Compound; Space group; Case; Functional; Remark; Result; experiment
ilmenite-type LiNbO3; R-3; -; DFT (PBE); doubtful: it includes the strain energy of another functional's geometry; formation energy per atom -2.5 eV atom⁻¹; LiNbO3 (rhombohedral, R3c): formation enthalpy = -1342 kJ/mol (powder, 298 K, oxide melt solution calorimetry with thermochemical cycle)
tetragonal Ba₂LaCu₂TaO₈; P4/mmm; neutral antisite La on the Ba sublattice, 28-atom cell, from the pure elements; PET-OMat-S (machine-learned potential); -; ΔE_f -1.5 eV; -
alpha-Zr(0001) surface; -; 7.7 Å film; DFT-LDA; doubtful: it includes the strain energy of another functional's geometry; specific surface energy 1.8 J/m^2; Zr (α (hcp), P63/mmc): mean surface energy = 1.9 J/m²
monoclinic GaAl₅N₆; Cm; C on the N site (site 2 of 6), 1 in 18; DFT (PBE); -; "length of lattice vector a 11.47 angstrom; lattice parameter b 3.164 angstrom; c-axis lattice parameter 7.459 angstrom; average nearest-neighbor distance at the 4-coordinate dopant site 1.970 angstrom; relative change in volume per atom 0.940 %"; -
rhombohedral KScO₂(112̄0) surface; R3̄m; 9.6 Å film; hybrid DFT (HSE06); -; EA 1.0 eV; -
trigonal ordered Hf₀.₅Ti₀.₅S₀.₅Se₁.₅; P3m1; As on the Se site (site 3 of 3), 1 in 12; optB88-vdW; doubtful: it includes the strain energy of another functional's geometry; substitution energy 1.6 eV; -
Nb8C7N; P-3m1; -; DFT (PBE); -; "ρ_calc 7.818 g/cm^3; average nearest-neighbor distance 2.225 angstrom; length of lattice vector a 6.197 angstrom; c-axis lattice parameter 5.373 angstrom; mean N–neighbor distance (6 nearest neighbors) 2.257 angstrom; mean C–neighbor distance (6 nearest neighbors) 2.234 angstrom"; -
ZrTiS4; Pc; -; PET-MAD-S 1.6 (machine-learned potential); -; formation energy per atom -1.5 eV atom⁻¹; -
InGaSSe; P-6m2; neutral Se vacancy, 32-atom cell, from the pure elements; PBE+D3(BJ); doubtful; ΔE_f 1.7 eV; -
zinc blende ZnSe(1 1 0) surface; -; 12.0 Å film; PET-OMat-S+D3(BJ) (machine-learned potential); -; specific surface energy 0.5 J/m^2; surface energy = 0.6 J/m² ((110) face, fracture energy, fracture experiments)
orthorhombic ordered Sn₀.₅Ge₀.₅S₀.₅Se₀.₅; Pmc2₁; -; DFT (PBEsol); -; "length of lattice vector a 3.910 angstrom; lattice parameter b 4.217 angstrom; c-axis lattice parameter 10.98 angstrom; ρ_calc 5.544 g/cm^3; average nearest-neighbor distance 2.512 angstrom; shortest interatomic distance d_min 2.384 angstrom"; -
monoclinic ZrO₂; P2₁/c; neutral Zr vacancy, 24-atom cell; DFT (r2SCAN); -; "calculated largest energy gap near the Fermi level 2.904 eV; calculated highest occupied to lowest unoccupied eigenvalue gap 0.112 eV"; undoped ZrO2 (P21/c): band gap = 5.5 eV
C15 SrPt₂; -; neutral Pt vacancy, 24-atom cell; DFT (PBE); -; "avg. 1NN radial relaxation around the defect (+ outward, − inward) 0.034 angstrom; largest displacement of a host atom 0.077 angstrom"; -
ScAl3O6; R3; N substituting for O (site 2 of 2), 16.7% N; HSE03; -; "calculated largest energy gap near the Fermi level 3.242 eV; calculated highest occupied to lowest unoccupied eigenvalue gap 2.071 eV; total magnetic moment per cell 1 Bohr magnetons; maximum site-projected spin moment 0.550 Bohr magnetons"; -
alpha-MoSi₂; I4/mmm; -; WC+SOC; -; near-Fermi-level density of states (DOS, window half-width ≈ 0.2 eV) 0.087 states/eV per atom; -
Ba2SnPbHf4O12; Pmm2; -; MACE-MPA-0 (machine-learned potential); doubtful: the cell and its end members may not have kept one structure; energy of mixing ΔE_mix (reference states: BaPbHf₂O₆ and BaSnHf₂O₆, both in space group Amm2) -1.175 meV atom⁻¹; -
hexagonal PbSnSb₂; P6̄m2; -; DFT-LDA; -; "length of lattice vector a 5.148 angstrom; c-axis lattice parameter 6.076 angstrom; ρ_calc 6.782 g/cm^3; average nearest-neighbor distance 2.972 angstrom; shortest interatomic distance d_min 2.972 angstrom"; -
trigonal ordered Sn₀.₂₅Si₀.₂₅Ge₀.₅; P3m1; neutral Ge vacancy (next to 3 Ge and 1 Sn), 36-atom cell, from the pure elements; DFT-LDA; doubtful: it includes the strain energy of another functional's geometry; ΔE_f 2.6 eV; -
CaV2O6; C2/m; neutral O vacancy (site 3 of 3), 27-atom cell; DFT (PBE); doubtful; maximum site-projected spin moment 0.998 Bohr magnetons; -
BiSbSeTe2; R3m; -; r2SCAN+D3(BJ); -; calculated bandgap energy 0.3 eV; -
W3ReS8; Pmm2; Cl substituting for S (site 4 of 4), 12.5% Cl; vdW-DF-cx; -; near-Fermi-level density of states (DOS, window half-width ≈ 0.4 eV) 0.187 states/eV per atom; -
orthorhombic CoPd(1 0 0) surface; Pmmn; 5.3 Å film; DFT (r2SCAN); doubtful: it includes the strain energy of another functional's geometry; specific surface energy 1.8 J/m^2; -
tetragonal CsLiTeO₄(1 0 0) surface; I4̄; 15.1 Å film; PBE+D3(BJ); -; calculated bandgap energy 2.6 eV; -
hexagonal ordered Ti₂In₀.₅Al₀.₅C; P6̄m2; neutral In vacancy, 32-atom cell; DFT-LDA; -; "avg. 1NN radial relaxation around the defect (+ outward, − inward) 0.003 angstrom; largest displacement of a host atom 0.025 angstrom"; -
Al2GaP3; P3m1; Si substituting for Al (site 2 of 2), 1 in 8; DFT (PBEsol); doubtful; "total magnetic moment per cell 0.355 Bohr magnetons; maximum site-projected spin moment 0.034 Bohr magnetons"; -
V₂AlC MAX phase; -; Hg on the Al site, 1 in 8; SCAN; -; near-Fermi-level density of states (DOS, window half-width ≈ 0.4 eV) 0.569 states/eV per atom; -
hexagonal ordered W₀.₅Mo₀.₅Se₂; P6̄m2; Cl on the Se site (next to 3 Mo), under -1.6% of biaxial strain in the (0001) plane, 1 in 16; PBE+D3(BJ); doubtful; "total magnetic moment per cell 0.147 Bohr magnetons; maximum site-projected spin moment 0.039 Bohr magnetons"; -
trigonal B₂CTe; P3m1; -; rev-vdW-DF2; -; "near-Fermi-level density of states (DOS, window half-width ≈ 0.2 eV) 0.223 states/eV per atom; average band velocity magnitude at E_F 6.197 10⁵ m/s"; -
hexagonal Pt₂Si₃; P6₃/mmc; -; DFT (PBEsol); -; mean atomic volume 16 Å³/atom; -
trigonal ordered In₀.₅Al₀.₅N; P3m1; neutral Li in an interstitial position, under +1.5% of biaxial strain in the (0001) plane (on the ordered crystal's own axes), 36-atom cell, from the pure elements; SevenNet-0 (machine-learned potential); -; ΔE_f 0.0 eV; -
monoclinic NiAgCu₂(0 1 0) surface; P2₁/m; 6.6 Å film; r2SCAN+rVV10; doubtful; near-Fermi-level density of states (DOS, window half-width ≈ 0.2 eV) 0.522 states/eV per atom; -
tetragonal PdTe; P4₂/m; -; DFT (r2SCAN); -; near-Fermi-level density of states (DOS, window half-width ≈ 0.4 eV) 0.235 states/eV per atom; -